First-principles data

Al4PAs2Sb (P-42m); r²SCAN; formation enthalpy: -0.5 eV per atom
ZrHfSiGeO8 (I-4m2); MACE-MPA-0 (machine-learned potential); θD from elastic constants: 560.4 K
SnS (Pnma), (010) facet, 6.0 Å film; PBEsol; mean nearest-neighbor separation: 2.495 Å; distance between the top and bottom atomic planes of the slab: 3.696 Å; closest atom–atom distance: 2.423 Å
AgO4I (I-42m); SevenNet-l3i5 (machine-learned potential); mean atomic volume: 18 Å3/atom [lab value: AgO4I (I41/a): volume 14.51 Å³/atom (diffraction)]
Al2GaCo2 (P3m1), (11-20) facet, 4.0 Å film; PBE (remark: doubtful: it includes the strain energy of another functional's geometry); specific surface energy: 1.8 J m-2
ordered Si0.5Ge0.5O2 (Cmmm), neutral V_{O} (next to 2 Ge and 1 Si), 24-atom cell, from the pure elements; LDA (remark: doubtful: it includes the strain energy of another functional's geometry); energy of formation: 5.3 eV
AsSbSTe2 (R3m), Se substituting for S, 1 in 7; optB88-vdW; substitution energy E_sub: 0.1 eV
NbTaAsP (Imm2), (010) facet, 6.9 Å film; rev-vdW-DF2 (remark: doubtful: it includes the strain energy of another functional's geometry); specific surface energy: 2.7 J m-2
AuCu3-type Bi3La; r²SCAN; density of states within about 0.2 eV of the Fermi energy: 0.538 states/eV per atom; average vF: 8.418 10⁵ m/s
L12 NiFe3, (111) facet, 6.0 Å film; PET-OMat-S (machine-learned potential); specific surface energy: 2.2 J m-2
Zn2CdMgS4 (P3m1), neutral V_{Zn} (site 1 of 2), 32-atom cell; PBE (remark: doubtful: the moment doesn't fit the electron count, so bands are partly filled on this k-mesh); total magnetization of the cell: 1.574 μ_B; largest single-site spin moment (m_max): 0.263 μ_B
W4As3Te2I3 (Pm), freestanding sheet, 2 layers; PBE+D3(BJ); energy of cleavage: 0.6 J m-2
TiMoC (P3m1), (11-20) surface, 4.5 Å film; PBE; specific surface energy: 2.9 J m-2
rock-salt TiC (Fm-3m), (110) surface, 19.9 Å film; MEAM (force field); specific surface energy: 3.8 J m-2 [lab value: TiC (Fm-3m): mean surface energy 1.19 J/m² (face)]
In5NP3As (Imm2), (010) surface, 6.1 Å film; HSE06; theoretical Eg (direct): 0.697 eV
NiCoSi2 (P21), (001) facet, 8.8 Å film; PBEsol; WF: 4.8 eV
Ti3Pb2BaO9 (P3m1); HSE06; theoretical electronic band gap: 3.8 eV
cubic HgTe (F-43m), (110) facet, 11.5 Å film; PBEsol; specific surface energy: 0.2 J m-2
Tl2O (R-3m), freestanding sheet, 3 layers; r2SCAN+D3(BJ); energy of cleavage: 0.3 J m-2
ZrHf2S3Se3 (Cm), freestanding sheet, 3 layers; r²SCAN (remark: doubtful); conduction band minimum below the vacuum level: 5.2 eV
FeCoNi (I4mm); PET-OMat-S (machine-learned potential); bulk modulus B0: 171 GPa [lab value: FeCoNi (alloy, Fm-3m): bulk modulus 177 GPa (from single-crystal sound velocities)]
NiPdSi2 (Pmn21), Ag_{Pd}, 1 in 8; r²SCAN; density of states within about 0.4 eV of the Fermi energy: 0.290 states/eV per atom
MgTaNbO6 (P-421m), (100) surface, 9.5 Å film; HSE06@PBE; theoretical electronic band gap: 4.8 eV
SnO2, (001) film, about 8 Å thick, with Si for the outermost Sn; RPBE; ionisation energy: 7.7 eV